First-principles data

TiMoN in P3m1, no. 156 by r²SCAN -> a-axis length 3.004 Å, c 4.680 Å
LaPt3Si in Pmm2, no. 25 by r²SCAN -> a-axis length 4.136 Å, lattice constant b 4.145 Å, c 5.465 Å
Al3N2As in Cm, no. 8, Ge incorporated on the As sublattice, on 1 of 5 sublattice sites by GGA-PBE -> a-axis length 5.850 Å, lattice constant b 10.42 Å, c 3.220 Å, ⟨dNN⟩ (dopant site, 4-fold coordination) 2.474 Å, volumetric strain based on volume per atom -0.508 %
Hf5ZrN6 in C2/m, no. 12 by r²SCAN -> a-axis length 13.95 Å, lattice constant b 3.194 Å, c 6.411 Å, ρ 12.76 g/cm^3, mean NN distance 2.243 Å, lattice angle β of the conventional cell 103.3 degrees
WAl12 in Im-3, no. 204 by GGA-PBEsol -> a-axis length 7.546 Å, ρ 3.924 g/cm^3, mean NN distance 2.719 Å, smallest interatomic separation 2.719 Å [measured: a = 7.58 Å (WAl12 type), density 3.88 g/cm³ (cubic)]
YSc2InN4 in I-4m2, no. 119 by GGA-PBEsol -> a-axis length 4.626 Å, c 9.235 Å, ρ 5.876 g/cm^3, mean NN distance 2.237 Å, smallest interatomic separation 2.194 Å
In6P5As in C222, no. 21 by r²SCAN -> a-axis length 5.940 Å, lattice constant b 17.82 Å, c 5.940 Å
FeB-type TiSi in Pnma, no. 62, Ge incorporated on the Si sublattice, on 1 of 16 sublattice sites by GGA-PBE -> a-axis length 6.549 Å, lattice constant b 3.653 Å, c 5.016 Å, ⟨dNN⟩ (dopant site, 9-fold coordination) 2.617 Å, volumetric strain based on volume per atom 0.523 %
InGa2P3 in Cm, under -3.6% of biaxial strain in the (11-20) plane ({110} on the underlying cubic axes) by GGA-PBE -> a-axis length 6.677 Å, lattice constant b 4.097 Å, c 9.479 Å
ordered W0.25Mo0.75C in P63/mmc, no. 194, S incorporated on the C sublattice (next to 6 Mo), on 1 of 16 sublattice sites by r²SCAN -> a-axis length 5.875 Å, c 5.745 Å, ⟨dNN⟩ (dopant site, 6-fold coordination) 2.340 Å, volumetric strain based on volume per atom 2.195 %
ZnCdGe2P4 in I-4 by GGA-PBEsol -> a-axis length 5.571 Å, c 10.81 Å
LiSi2N3 in Cmc21, no. 36 by GGA-PBE -> a-axis length 9.266 Å, lattice constant b 5.324 Å, c 4.812 Å [measured: a = 9.213, b = 5.298, c = 4.78 Å (293 K, powder XRD, on the paper's own axes)]
Al2BN3, sheet by GGA-PBEsol -> a-axis length 5.046 Å, thickness between the outermost atoms 0.000 Å
NbMoCN in P3m1, no. 156, P incorporated on the C sublattice, on 1 of 9 sublattice sites by GGA-PBEsol -> a-axis length 2.924 Å, c 5.790 Å, ⟨dNN⟩ (dopant site, 6-fold coordination) 2.347 Å, volumetric strain based on volume per atom 2.237 %
ZrTi2TaSi8 in Pmm2, no. 25, Sb incorporated on the Si sublattice (site 4 of 8), 6.25% Sb-doped by r²SCAN -> a-axis length 3.616 Å, lattice constant b 3.651 Å, c 14.06 Å, ⟨dNN⟩ (dopant site, 8-fold coordination) 2.675 Å, volumetric strain based on volume per atom 3.374 %
Hf2Zr2CN3 in R3m, no. 160 by GGA-PBE -> a-axis length 3.250 Å, c 31.86 Å
Al2GeI2, Sb substituting for Ge in a sheet, 1 in 7 by GGA-PBE -> a-axis length 3.954 Å, thickness between the outermost atoms 6.619 Å, ⟨dNN⟩ (dopant site, 6-fold coordination) 2.856 Å, areal strain based on area per atom 1.495 %
GeSi5 in Imm2, no. 44 by GGA-PBE -> a-axis length 3.897 Å, lattice constant b 11.69 Å, c 5.509 Å, ρ 2.821 g/cm^3, mean NN distance 2.374 Å, Ge–neighbour distance averaged over the 4 closest atoms 2.417 Å
Si3Ge in P-4m2, As substituting for Si (next to 4 Si), 1 in 24 by r²SCAN -> a-axis length 3.888 Å, c 5.475 Å, ⟨dNN⟩ (dopant site, 4-fold coordination) 2.431 Å, volumetric strain based on volume per atom 0.043 %
Cu2OSe in P-4m2, F substituting for O, 12.5% F by GGA-PBE -> a-axis length 3.259 Å, c 5.936 Å, ⟨dNN⟩ (dopant site, 4-fold coordination) 2.195 Å, volumetric strain based on volume per atom 1.244 %
ordered In0.5Al0.5As in P-3m1, no. 164, Cd incorporated on the Al sublattice, on 1 of 9 sublattice sites by r²SCAN -> a-axis length 3.873 Å, c 6.450 Å, ⟨dNN⟩ (dopant site, 6-fold coordination) 2.784 Å, volumetric strain based on volume per atom 1.252 %
LuNiZnIn in F-43m, no. 216, Cu incorporated on the Zn sublattice, on 1 of 8 sublattice sites by GGA-PBEsol -> a-axis length 6.453 Å, ⟨dNN⟩ (dopant site, 8-fold coordination) 2.760 Å, volumetric strain based on volume per atom -0.434 %
ordered RuP0.5Sb0.5 in Pmn21, no. 31 by GGA-PBE -> a-axis length 3.141 Å, lattice constant b 6.465 Å, c 6.269 Å
ordered Ga0.5Al0.5Bi in P-4m2, no. 115 by GGA-PBEsol -> a-axis length 4.489 Å, c 6.349 Å